Simulation summary

According to SevenNet-l3i5 (machine-learned potential), Co2GaGe2 (P-3m1) has an elastic tensor component C44 of 23.88 GPa, a Voigt-Reuss-Hill Poisson ratio ν_VRH of 0.363, a polycrystalline P-wave velocity of 4.703 km/s, a polycrystalline shear wave velocity of 2.182 km/s and an elastic Debye temperature θ_D of 304.1 K.
At the PET-OMAD-S (machine-learned potential) level, WMo2Pt (P4/mmm) shows an elastic tensor component C44 of 178.7 GPa, a Voigt-Reuss-Hill Poisson ratio ν_VRH of 0.339, a polycrystalline P-wave velocity of 5.392 km/s, a polycrystalline shear wave velocity of 2.663 km/s and an elastic Debye temperature θ_D of 359.5 K.
At the PET-OMAD-S (machine-learned potential) level, alpha-GeTe (R3m) shows an elastic tensor component C44 of 40.23 GPa, a Voigt-Reuss-Hill Poisson ratio ν_VRH of 0.227, a polycrystalline P-wave velocity of 3.440 km/s, a polycrystalline shear wave velocity of 2.045 km/s and an elastic Debye temperature θ_D of 227.3 K. As measured, it has a Poisson's ratio of 0.25 (rhombohedral, ceramic, 300 K, derived from ultrasonic sound velocities), a longitudinal speed of sound of 3.3 km/s (polycrystal, resonant ultrasound spectroscopy), a transverse speed of sound of 1.959 km/s (rhombohedral, ceramic, 300 K, ultrasonic flaw detector) and a Debye temperature of 166 K (calorimetric, low-temperature limit).
According to PET-OMAD-S (machine-learned potential), Ag₂LaMg (R-3m) has an elastic tensor component C44 of 20.33 GPa, a Voigt-Reuss-Hill Poisson ratio ν_VRH of 0.345, a polycrystalline P-wave velocity of 3.396 km/s, a polycrystalline shear wave velocity of 1.651 km/s and an elastic Debye temperature θ_D of 192.4 K.
At the PET-OMAD-S (machine-learned potential) level, Ga₄MgAgLa (P4/mmm) shows an elastic tensor component C44 of 34.34 GPa, a Voigt-Reuss-Hill Poisson ratio ν_VRH of 0.279, a polycrystalline P-wave velocity of 4.059 km/s, a polycrystalline shear wave velocity of 2.248 km/s and an elastic Debye temperature θ_D of 272.3 K.
At the PET-OMat-S (machine-learned potential) level, SnMg₃Te₄ (P4/mmm) shows an elastic tensor component C44 of 22.74 GPa, a Voigt-Reuss-Hill Poisson ratio ν_VRH of 0.242, a polycrystalline P-wave velocity of 3.983 km/s, a polycrystalline shear wave velocity of 2.322 km/s and an elastic Debye temperature θ_D of 251.4 K.
At the SevenNet-l3i5 (machine-learned potential) level, ZrNb3C4 (I4/mmm) shows an elastic tensor component C44 of 124.9 GPa, a Voigt-Reuss-Hill Poisson ratio ν_VRH of 0.251, a polycrystalline P-wave velocity of 8.144 km/s, a polycrystalline shear wave velocity of 4.694 km/s and an elastic Debye temperature θ_D of 681.2 K.
At the SevenNet-0+D3(BJ) (machine-learned potential) level, Ga₆N₅As (P31m) shows an elastic tensor component C44 of 41.47 GPa, a Voigt-Reuss-Hill Poisson ratio ν_VRH of 0.323, a Vickers hardness H_V from an empirical formula of 6.832 GPa, a polycrystalline P-wave velocity of 5.389 km/s, a polycrystalline shear wave velocity of 2.755 km/s and an elastic Debye temperature θ_D of 390.0 K.
At the PET-OMAD-S (machine-learned potential) level, HfIrAg2 (P4/mmm) shows an elastic tensor component C44 of 64.22 GPa, a Voigt-Reuss-Hill Poisson ratio ν_VRH of 0.351, a polycrystalline P-wave velocity of 4.138 km/s, a polycrystalline shear wave velocity of 1.983 km/s and an elastic Debye temperature θ_D of 260.5 K.
According to PET-MAD-S 1.6 (machine-learned potential), GaCsPH (P3m1) has an elastic tensor component C44 of 27.23 GPa, a Voigt-Reuss-Hill Poisson ratio ν_VRH of 0.258, a polycrystalline P-wave velocity of 4.028 km/s, a polycrystalline shear wave velocity of 2.300 km/s and an elastic Debye temperature θ_D of 268.2 K.
According to SevenNet-l3i5 (machine-learned potential), BaAl4Ge2Si (P4/mmm) (remark: doubtful: it relaxed to a cell whose proportions differ from the given one's by over 8%) has an elastic tensor component C44 of 5.71 GPa, a Voigt-Reuss-Hill Poisson ratio ν_VRH of 0.413, a polycrystalline P-wave velocity of 3.446 km/s, a polycrystalline shear wave velocity of 1.323 km/s and an elastic Debye temperature θ_D of 158.2 K.
At the HSE06 level, ZnIn₂Ba₃ (P4/mmm) shows an elastic tensor component C44 of 19.72 GPa, a Voigt-Reuss-Hill Poisson ratio ν_VRH of 0.249, a polycrystalline P-wave velocity of 2.737 km/s, a polycrystalline shear wave velocity of 1.582 km/s and an elastic Debye temperature θ_D of 155.6 K.
According to PBEsol, SnCu₂BeTe₄ (I-4) has an elastic tensor component C44 of 34.02 GPa, a Voigt-Reuss-Hill Poisson ratio ν_VRH of 0.302, a polycrystalline P-wave velocity of 3.866 km/s, a polycrystalline shear wave velocity of 2.061 km/s and an elastic Debye temperature θ_D of 230.3 K.
At the MACE-MPA-0 (machine-learned potential) level, GaNiY₂ (P4/mmm) shows an elastic tensor component C44 of 38.57 GPa, a Voigt-Reuss-Hill Poisson ratio ν_VRH of 0.285, a polycrystalline P-wave velocity of 4.415 km/s, a polycrystalline shear wave velocity of 2.422 km/s and an elastic Debye temperature θ_D of 289.8 K.
According to PET-OMAD-S+D3(BJ) (machine-learned potential), B₂GaAl₂N₅ (I-4m2) has an elastic tensor component C44 of 184.9 GPa, a Voigt-Reuss-Hill Poisson ratio ν_VRH of 0.245, a Vickers hardness H_V from an empirical formula of 23.41 GPa, a polycrystalline P-wave velocity of 10.46 km/s, a polycrystalline shear wave velocity of 6.077 km/s and an elastic Debye temperature θ_D of 983.0 K.
At the PET-MAD-S 1.6 (machine-learned potential) level, CdSnS₂ (P-3m1) shows an elastic tensor component C44 of 24.58 GPa, a Voigt-Reuss-Hill Poisson ratio ν_VRH of 0.325, a polycrystalline P-wave velocity of 4.236 km/s, a polycrystalline shear wave velocity of 2.156 km/s and an elastic Debye temperature θ_D of 254.3 K.